DFT results

Within DD-RSH-CAM with spin-orbit coupling, Li6Rb5B11O22 (C2) (r2SCAN-optimized structure) is found to have a theoretical band gap of 8.99 eV.

wurtzite CdS (P6_3mc) was studied in revPBE+D3, where its highest phonon at Γ with LO-TO splitting equals 299 cm⁻¹. Measurements on CdS (P63mc) find a zone-centre LO phonon of 305 cm⁻¹.

K2O2 (potassium oxide) (Cmce) was studied in HSE06 hybrid DFT, where its lattice constant a equals 6.729 Å, its lattice constant b equals 6.993 Å and its lattice constant c equals 6.495 Å. When it is measured, a = 6.736, b = 7.001, c = 6.479 Å (diffraction, on the paper's own axes).

cubic SnBaO3 was studied in DFT (PBEsol), where its static permittivity equals 22.5. In experiments on it, the static permittivity is 20 (perovskite, ceramic).

Cr2GeC MAX phase (P63/mmc) was studied in rev-vdW-DF2, where its isotropic shear modulus equals 89.8 GPa, its isotropic Young's modulus equals 233 GPa, its isotropic Poisson's ratio equals 0.300, its elastic constant C11 equals 293 GPa, its elastic constant C12 equals 136 GPa and its elastic constant C13 equals 138 GPa. As measured, it has a shear modulus of 80 GPa (ultrasound), a Young's modulus of 200 GPa (polycrystal) and a Poisson's ratio of 0.29 (211 MAX phase).

Within revTPSS, CaCu5-type Ni5La is found to have a volume of 13.7 Å³/atom. Experiment gives it a volume of 14.42 Å³/atom (diffraction).

Within G0W0 from HSE06, CdSiP2 chalcopyrite (r2SCAN-optimized structure) is found to have a theoretical band gap of 2.33 eV. When CdSiP2 (I-42d) is measured, the band gap is 2.3 eV (chalcopyrite).

Ba3P3O10Cl (Pca2_1) was studied in r2SCAN meta-GGA, where its energy of formation equals -2.90 eV/atom.